Calculated properties

We ran DFT-r2SCAN on the aluminum tungsten oxide Al₂WO₅ (space group P1̄) and found that its calculated minimum direct band gap is 1.56 eV. We ran DFT-r2SCAN on Li2Ba2O3 (space group I4/mmm) and found that its calculated density is 4.63 g/cm^3, its energy above the convex hull of competing phases is 204 meV atom⁻¹ and its cohesive energy (E_coh) is 4.47 eV per atom. When intermetallic FeRhBe₂ (space group Fm3̄m) is calculated with DFT-r2SCAN, the formation energy is -0.3 eV per atom. When Zn₅CN₂ (space group I4̄m2) is calculated with r²SCAN+rVV10, the formation energy is 0.3 eV per atom. We ran DFT-r2SCAN on the barium iron selenide BaFe₂Se₄ (space group I422) and found that its largest atomic magnetic moment is 3.37 μ_B, its net magnetization is 0.00 T and its energy of the lowest non-ferromagnetic order relative to the ferromagnetic state is -535.3 meV per magnetic atom. As measured, BaFe2Se4 (I4/m) has an ordered moment of 2.09 μB (for Fe, at 2 K, by neutron diffraction, on a powder). We ran DFT-r2SCAN on the hafnium iron silicide HfFe₄Si₂ (space group P4₂/mnm) (no spin) and found that its cell volume per atom is 12 Å³ per atom. When 2H-barium manganite (space group P6₃/mmc) is calculated with DFT-r2SCAN, the largest atomic magnetic moment is 2.39 μ_B, the net magnetization is 0.00 T and the energy of the lowest non-ferromagnetic order relative to the ferromagnetic state is -160 meV per magnetic atom. Experiment gives it an ordered moment of 1.31 μB (for Mn, 1.7 K, neutron powder diffraction). We ran DFT-r2SCAN on the gallium molybdenum oxide GaMoO₄ (space group C2/m) and found that its cell volume per atom is 10 Å³ per atom. When the silver gallium iodide Ag₃GaI₄ (space group Cmcm) is calculated with DFT-r2SCAN, the net magnetization is 0.0 μ_B/atom. We ran r²SCAN+rVV10 on Ba4Ag2PbBi2Po2Te4 (space group R-3m) and found that its shear modulus G is 14 GPa and its E-modulus is 38 GPa. When LiO2 (space group R-3m) is calculated with DFT-r2SCAN, the cell volume per atom is 9 Å³ per atom. As measured, LiO2 (Fm-3m) has a volume of 8.59 Å³/atom (diffraction). We ran r²SCAN+U on Ti3SiO6 (space group P-1) and found that its cell volume per atom is 11 Å³ per atom.